C5H8Cl8V2O5 (space group P21/c)
functional: r2SCAN+D3(BJ)-ATM
formation energy: -0.9 eV per atom

ordered TiIn0.5Al0.5 (space group P4/mmm, no. 123)
functional: MACE-MPA-0 (machine-learned potential)
formation energy: -0.3 eV per atom

HgZn3S3Te (space group P3m1, no. 156)
functional: r2SCAN
formation energy: -0.6 eV per atom

Pt5S (space group C2/m, no. 12)
functional: optB86b-vdW
remark: doubtful: it includes the strain energy of another functional's geometry
formation energy: 0.1 eV per atom

Sn2BiSbSe2S3 (space group Cm)
functional: PET-OMat-S (machine-learned potential)
formation energy: -0.3 eV per atom

ordered In0.5Sc0.5N (space group P-3m1, no. 164), P-3m1 atomic arrangement with 25% mixed pairs
functional: r2SCAN
formation energy: -1.0 eV per atom

Al3GaN3P (space group Cm, no. 8)
functional: r2SCAN
formation energy: -1.0 eV per atom

rutile-type palladium(II) fluoride (space group P4_2/mnm, no. 136), initial structure: rutile
functional: LDA
formation energy: -1.2 eV per atom
observed: formation enthalpy -495 kJ/mol (at 298 K, by solution calorimetry)

Bi6O8S (space group R-3, no. 148)
functional: r2SCAN
formation energy: -1.2 eV per atom

Fe4Co4SiGe3 (space group Cm, no. 8)
functional: PET-OMat-S (machine-learned potential)
formation energy: -0.2 eV per atom

C18H12N4 (space group P-1, no. 2)
functional: PET-OMat-S+D3(BJ) (machine-learned potential)
formation energy: 0.1 eV per atom

NaSnAs (space group P6_3mc, no. 186)
functional: PET-MAD-S 1.6 (machine-learned potential)
formation energy: -0.4 eV per atom